{"compound": "zinc-blende SiGe", "method": "Tersoff (force field)", "volume [Å³/atom]": 21.3}
{"compound": "potassium nitrite (KNO2)", "space_group": "Imm2, orthorhombic", "method": "MACE-MPA-0+D3(BJ) (machine-learned potential)", "volume [Å³/atom]": 18.8, "lab value": "KNO2 (Cm): volume 18.41 Å³/atom (diffraction)"}
{"compound": "ZnMg3O4", "space_group": "P21/m, monoclinic", "method": "MACE-MPA-0 (machine-learned potential)", "volume [Å³/atom]": 9.8}
{"compound": "Si2CGe", "space_group": "Cm, monoclinic", "system": "-2% (001) biaxial strain", "method": "CHGNet 0.3.0 (machine-learned potential)", "remark": "doubtful: it relaxed to a cell whose proportions differ from the given one's by over 8%", "volume [Å³/atom]": 14.6}
{"compound": "IrCo2", "space_group": "P3m1", "system": "-0.5% uniaxial strain along [1-100]", "method": "MACE-MPA-0 (machine-learned potential)", "volume [Å³/atom]": 12.4}
{"compound": "Y2InGaO6", "space_group": "R3", "method": "DFT (PBEsol)", "volume [Å³/atom]": 12.7}
{"compound": "SnSi6Ge7", "space_group": "C2, monoclinic", "system": "+1% (100) biaxial strain", "method": "DFT (PBEsol)", "volume [Å³/atom]": 22.4}
{"compound": "VTiZrN3", "space_group": "P3m1, trigonal", "method": "MACE-MPA-0 (machine-learned potential)", "volume [Å³/atom]": 10.1}
{"compound": "θ-alumina", "system": "[010] axis strained uniaxially by -0.8%", "method": "PET-OMat-S (machine-learned potential)", "volume [Å³/atom]": 9.6, "lab value": "unstrained Al2O3 (C2/m): volume 9.37 Å³/atom (diffraction)"}
{"compound": "SnCdO2", "space_group": "P4mm, tetragonal", "method": "PBE+D3(BJ)", "volume [Å³/atom]": 17.0}
{"compound": "t-tellurium", "system": "at 0.5 gigapascals", "method": "SevenNet-l3i5+D3(BJ) (machine-learned potential)", "remark": "doubtful: it relaxed to a cell whose proportions differ from the given one's by over 8%", "volume [Å³/atom]": 30.8, "lab value": "Te (P3121) at ambient pressure: volume 33.94 Å³/atom (diffraction)"}
{"compound": "As3Sb", "space_group": "Pm, monoclinic", "method": "DFT (PBEsol)", "volume [Å³/atom]": 23.3}
{"compound": "ZnCd5S6", "space_group": "P3m1, trigonal", "system": "-1% (0001) biaxial strain", "method": "DFT (PBE)", "volume [Å³/atom]": 25.2}
{"compound": "Pt2CoFeB4", "space_group": "Pm, monoclinic", "system": "-0.8% (100) biaxial strain", "method": "DFT (LDA)", "volume [Å³/atom]": 9.0}
{"compound": "NbTa2N3", "space_group": "P-6m2, hexagonal", "system": "[1-100] axis strained uniaxially by +0.8%", "method": "MACE-MPA-0 (machine-learned potential)", "volume [Å³/atom]": 10.9}
{"compound": "CoCuYP2", "space_group": "I-4m2, tetragonal", "system": "[001] axis strained uniaxially by -4.5%", "method": "DFT (PBE)", "volume [Å³/atom]": 14.2}
{"compound": "tantalum (Ta)", "space_group": "Im-3m, cubic", "method": "DFT (r2SCAN)", "volume [Å³/atom]": 18.1, "lab value": "volume 18.06 Å³/atom (diffraction)"}
{"compound": "Mn4WVCr2", "space_group": "R-3m, rhombohedral", "method": "DFT (PBEsol)", "volume [Å³/atom]": 11.5}
{"compound": "Be2BVO6", "space_group": "R3, rhombohedral", "method": "DFT (PBEsol)", "volume [Å³/atom]": 8.7}
{"compound": "Ni2H", "space_group": "R-3m, rhombohedral", "system": "FM spin arrangement", "method": "DFT (PBE)", "volume [Å³/atom]": 7.9}
{"compound": "Zn2CdMgS4", "space_group": "Pm, monoclinic", "method": "DFT (PBE)", "volume [Å³/atom]": 22.2}
{"compound": "manganese(II) chloride (MnCl2)", "space_group": "C2/m, monoclinic", "system": "-3% (001) biaxial strain", "method": "DFT (LDA)", "volume [Å³/atom]": 19.8}
{"compound": "FeMnIn2O6", "space_group": "P-6m2, hexagonal", "method": "PET-OMat-S (machine-learned potential)", "volume [Å³/atom]": 12.2}
{"compound": "anatase titanium dioxide", "space_group": "I41/amd, tetragonal", "system": "-1% (100) biaxial strain", "method": "DFT (PBEsol)", "volume [Å³/atom]": 11.2, "lab value": "unstrained TiO2 (I41/amd): volume 11.35 Å³/atom (298 K, diffraction)"}
{"compound": "ZnMg3Se4", "space_group": "P3m1, trigonal", "method": "DFT (LDA)", "volume [Å³/atom]": 24.5}
{"compound": "rutile-type silica", "method": "DFT (r2SCAN)", "volume [Å³/atom]": 7.8, "lab value": "volume 7.77 Å³/atom (300 K, diffraction)"}
{"compound": "SnCdSTe", "space_group": "R3m", "method": "DFT (PBE)", "volume [Å³/atom]": 26.8}
{"compound": "wurtzite mercury telluride", "method": "WC", "volume [Å³/atom]": 34.7, "lab value": "HgTe (F-43m): volume 34.01 Å³/atom (diffraction)"}
{"compound": "Ge3Si5", "space_group": "Cm", "method": "DFT (PBEsol)", "volume [Å³/atom]": 20.9}
{"compound": "MoIrO5", "space_group": "Amm2, orthorhombic", "system": "+1.2% (001) biaxial strain", "method": "DFT (r2SCAN)", "volume [Å³/atom]": 13.3}
{"compound": "Al3Ag2Y", "space_group": "P6/mmm, hexagonal", "method": "DFT (PBEsol)", "volume [Å³/atom]": 18.7}
{"compound": "SiGeN2F2", "space_group": "Cmmm, orthorhombic", "system": "at 4.5 gigapascals", "method": "PBE+D3(BJ)", "volume [Å³/atom]": 9.8}